DFT (r2SCAN) run on ordered Ga0.5Al0.5Sb (R3m, #160) finished: theoretical maximum bandgap in the neighbourhood of the Fermi energy = 0.487 eV, theoretical energy gap between occupied and unoccupied states = 0.487 eV
hybrid DFT (HSE06) run on NaSi2N3 (Cmc2_1, #36) finished: theoretical maximum bandgap in the neighbourhood of the Fermi energy = 5.806 eV, theoretical energy gap between occupied and unoccupied states = 5.806 eV
GFN1-xTB (tight binding) run on ordered Ge0.8Si0.2 (C2/m, #12) finished: theoretical maximum bandgap in the neighbourhood of the Fermi energy = 0.217 eV, theoretical energy gap between occupied and unoccupied states = 0.217 eV [experiment: Ge0.8Si0.2 (diamond, random alloy, Fd-3m): band gap = 0.85 eV (300 K)]
vdW-DF-C09 run on ordered MoSe1.5Te0.5 (P3m1, #156), neutral interstitial F, 24 atoms per supercell (remark: doubtful: the moment doesn't fit the electron count, so bands are partly filled on this k-mesh) finished: theoretical maximum bandgap in the neighbourhood of the Fermi energy = 0.314 eV, theoretical energy gap between occupied and unoccupied states = 0.000 eV [experiment: MoSe1.5Te0.5 (alloy, P63/mmc): optical gap = 1.42 eV (1 layer, photoluminescence peak)]
rev-vdW-DF2 run on WMoS3Se (R3m) finished: theoretical maximum bandgap in the neighbourhood of the Fermi energy = 0.691 eV, theoretical energy gap between occupied and unoccupied states = 0.691 eV
HSEsol run on barium lanthanum tantalum oxide Ba2LaTaO6 (Pm, #6), neutral Ta interstitial, 30 atoms per supercell finished: theoretical maximum bandgap in the neighbourhood of the Fermi energy = 1.628 eV, theoretical energy gap between occupied and unoccupied states = 1.196 eV, total spin moment ms of the cell = 1 μB, largest local magnetic moment (spin contribution) = 0.442 μB
DFT-PBE run on ordered Mg0.6Zn0.4O (Immm, #71), In-for-Zn substitution, site fraction 1/10 finished: theoretical maximum bandgap in the neighbourhood of the Fermi energy = 2.221 eV, theoretical energy gap between occupied and unoccupied states = 0.000 eV
DFT (LDA) run on tetragonal perovskite potassium metaniobate, Cl-for-O substitution (6-fold site), site fraction 1/24 finished: theoretical maximum bandgap in the neighbourhood of the Fermi energy = 1.423 eV, theoretical energy gap between occupied and unoccupied states = 0.000 eV
DFT-PBEsol run on calcium lead molybdenum oxide CaPbMo2O8 (I-4, #82), Cl-for-O substitution (site 1 of 2), Cl doping level: 12.5% finished: theoretical maximum bandgap in the neighbourhood of the Fermi energy = 2.140 eV, theoretical energy gap between occupied and unoccupied states = 0.239 eV
hybrid DFT (HSE06) run on YInScAlO6 (R3) finished: theoretical maximum bandgap in the neighbourhood of the Fermi energy = 5.112 eV, theoretical energy gap between occupied and unoccupied states = 5.112 eV
DFT-PBE run on NaLiNb2O6 (R3), Cl substituting for O (site 1 of 2), 1 in 24 finished: theoretical maximum bandgap in the neighbourhood of the Fermi energy = 2.967 eV, theoretical energy gap between occupied and unoccupied states = 0.502 eV
AM05 run on LaYTa2O8 (C2), neutral Ta vacancy (site 1 of 2), 24-atom cell finished: theoretical maximum bandgap in the neighbourhood of the Fermi energy = 3.158 eV, theoretical energy gap between occupied and unoccupied states = 0.000 eV
hybrid DFT (HSE06) run on dimagnesium silicate (Mg2SiO4) (Fd-3m, #227) finished: theoretical maximum bandgap in the neighbourhood of the Fermi energy = 6.917 eV, theoretical energy gap between occupied and unoccupied states = 6.917 eV [experiment: Mg2SiO4 (forsterite, Pnma): band gap = 8.7 eV (300 K, normal-incidence specular reflectance)]
HSE06@PBE run on ordered Mg0.5Hg0.5Se (P-4m2, #115), S-for-Se substitution, site fraction 1/16 finished: theoretical maximum bandgap in the neighbourhood of the Fermi energy = 1.356 eV, theoretical energy gap between occupied and unoccupied states = 1.356 eV
LAK run on indium aluminum nitride InAl5N6 (R3, #146), neutral vacancy on the Al sublattice (site 2 of 3), 24 atoms per supercell finished: theoretical maximum bandgap in the neighbourhood of the Fermi energy = 1.984 eV, theoretical energy gap between occupied and unoccupied states = 0.478 eV
DFT-PBEsol run on indium gallium aluminum phosphide In2GaAl3P6 (Cm, #8), neutral vacancy on the P sublattice (site 4 of 4), 36 atoms per supercell finished: theoretical maximum bandgap in the neighbourhood of the Fermi energy = 0.869 eV, theoretical energy gap between occupied and unoccupied states = 0.000 eV
hybrid DFT (HSE06) run on β-cristobalite silicon(IV) oxide (I-42d, #122), +1% biaxial strain in the (001) plane finished: theoretical maximum bandgap in the neighbourhood of the Fermi energy = 7.477 eV, theoretical energy gap between occupied and unoccupied states = 7.477 eV [experiment: unstrained SiO2 (phase not stated): band gap = 9.0 eV (300 K)]
DFT (LDA) run on BiSb3Se3Te3 (Cm, #8), neutral vacancy on the Te sublattice (site 3 of 3), 30 atoms per supercell (remark: doubtful: the k-points may have missed a band edge, or a crossing of bands) finished: theoretical maximum bandgap in the neighbourhood of the Fermi energy = 0.281 eV
hybrid DFT (HSE06) run on Cs4PdPtC4 (P-3m1), Co substituting for Pd, 1 in 4 (remark: doubtful: the step to a band edge, which was taken from another method's bands, may not hold here) finished: theoretical maximum bandgap in the neighbourhood of the Fermi energy = 1.185 eV, theoretical energy gap between occupied and unoccupied states = 0.198 eV
PBE+D3(BJ) run on WMoS2Te2 (P3m1) finished: theoretical maximum bandgap in the neighbourhood of the Fermi energy = 0.413 eV, theoretical energy gap between occupied and unoccupied states = 0.413 eV
HSE03 run on TiSn2S3Se3 (P3m1, #156) finished: theoretical maximum bandgap in the neighbourhood of the Fermi energy = 0.750 eV, theoretical energy gap between occupied and unoccupied states = 0.750 eV
DFT (r2SCAN) run on Zn2PBr (P3m1, #156), As-for-P substitution, site fraction 1/9 (remark: doubtful) finished: theoretical maximum bandgap in the neighbourhood of the Fermi energy = 0.216 eV
DFT (r2SCAN) run on ordered ZrNCl0.75Br0.25, neutral vacancy on the Cl sublattice (site 1 of 2) in a sheet, 36 atoms per supercell finished: theoretical maximum bandgap in the neighbourhood of the Fermi energy = 2.037 eV, theoretical energy gap between occupied and unoccupied states = 0.161 eV
HSE06@PBE run on AlGaF6 (P4/mmm) finished: theoretical maximum bandgap in the neighbourhood of the Fermi energy = 7.612 eV, theoretical energy gap between occupied and unoccupied states = 7.612 eV